CdZn2S2Se [#119] was studied in r2SCAN, where its theoretical smallest direct gap equals 1.818 eV.

Within HSE06, α-quartz SiO2 [P3221] (at 4 GPa) is found to have a theoretical smallest direct gap of 8.345 eV. Experiment gives SiO2 (P42/mnm) at ambient pressure an optical gap of 8.75 eV (single crystal, 290 K, optical absorption threshold).

Within HSE06, zinc-blende GaN [F-43m] (+2.4% biaxial strain in the (110) plane) is found to have a theoretical smallest direct gap of 2.611 eV. In the lab, unstrained GaN (zincblende, F-43m) shows a band gap of 3.3 eV (0 K, direct).

Rb2KTcO4 [I-4] (at 2.5 GPa) was studied in r²SCAN0, where its theoretical smallest direct gap equals 3.643 eV.

BaGe2F6 [#71] was studied in DD-r²SCANH, where its theoretical smallest direct gap equals 6.751 eV.

Within AK13, V4Co4SiGe3 [P-43m] (at 4 GPa) is found to have a theoretical smallest direct gap of 1.129 eV.

rhombohedral double perovskite Ba2BiSbO6 was studied in HSE06, where its theoretical smallest direct gap equals 3.977 eV.

Within HISS, sodium lutetium bismuth oxide (NaLuBi2O6) [#146] is found to have a theoretical smallest direct gap of 2.213 eV.

Within DD-r²SCANH, Al4SiGe3P4 [Cm] (+1% biaxial strain in the (001) plane) is found to have a theoretical smallest direct gap of 1.357 eV.

InGa2P2As [#119] (under an applied pressure of 1 GPa) was studied in HSE06, where its theoretical smallest direct gap equals 1.683 eV.

CaPb2Br6 [R-3m] was studied in rVV10, where its theoretical smallest direct gap equals 2.352 eV.

Within HSE06, calcium indium lead bromide (CaIn2PbBr6) [#146] (uniaxial ε_[0001] = +3%, ε⊥ = 0) is found to have a theoretical smallest direct gap of 3.925 eV.

CsKH2S2 [#6] (under biaxial strain of -1% in the (100) plane) was studied in AM05, where its theoretical smallest direct gap equals 3.082 eV.

Ga3BP4 [#160] (uniaxial ε_[0001] = +2%, ε⊥ = 0) was studied in evGW@r²SCAN, where its theoretical smallest direct gap equals 1.821 eV.

Within r2SCAN, HfSiC2 [#26] is found to have a theoretical smallest direct gap of 0.676 eV.

HAlO2 [#160] was studied in HSE06, where its theoretical smallest direct gap equals 8.033 eV.

BaCu2SiS4 [I-42m] was studied in LDA, where its theoretical smallest direct gap equals 1.333 eV.

BeAg2TiSe4 [I-4] (at 3 GPa) was studied in CAM-B3LYP, where its theoretical smallest direct gap equals 5.130 eV.

Within r2SCAN, Mg4ZnSe5 [R3m] (at 3 GPa) is found to have a theoretical smallest direct gap of 2.740 eV.

Within r2SCAN, francium rubidium tantalum oxide (FrRb2TaO4) [#121] (under biaxial strain of -1% in the (001) plane) is found to have a theoretical smallest direct gap of 3.960 eV.

Sr2CdBi2 [Cmc21] was studied in HSE06, where its theoretical smallest direct gap equals 0.457 eV.

Within HSE06+D3(BJ), GeAsSe [#52] (under biaxial strain of +3% in the (001) plane) is found to have a theoretical smallest direct gap of 2.068 eV.

Within MS1, indium gallium aluminum phosphide (InGaAl2P4) [#8] is found to have a theoretical smallest direct gap of 2.186 eV.

Pb5Se4Te [R3m] was studied in HSE06, where its theoretical smallest direct gap equals 2.130 eV and its hole mass (harmonic mean over directions) equals 0.959 m_e.

orthorhombic FeS2 (under biaxial strain of -0.75% in the (001) plane) was studied in HSEsol, where its theoretical smallest direct gap equals 2.988 eV.

Within PBEsol, Ba3SrPb2S8 [C2] (on the lattice of Ba3SrSn2S8) is found to have a theoretical smallest direct gap of 1.540 eV.

Within PBEsol, zirconium tin carbide (ZrSn2C3) [#44] is found to have a theoretical smallest direct gap of 1.187 eV.

Within HSE06, CdP2 [Pna21] is found to have a theoretical smallest direct gap of 2.441 eV. Experimentally, CdP2 (P43212) has a band gap of 2.02 eV (single crystal, 293 K).

Within r2SCAN, B3NP2 [#44] (+3% [010] uniaxial strain) is found to have a theoretical smallest direct gap of 1.177 eV.

ordered BeS0.5Se0.5 [#115] (-0.8% [110] uniaxial strain) was studied in r²SCAN0, where its theoretical smallest direct gap equals 4.595 eV.

Within HSE06, InGa3PSb3 [#156] (-3% [1-100] uniaxial strain) (remark: doubtful) is found to have a theoretical smallest direct gap of 0.336 eV.

lithium sulfide (LiS) [#187] was studied in HSE06, where its theoretical smallest direct gap equals 2.177 eV.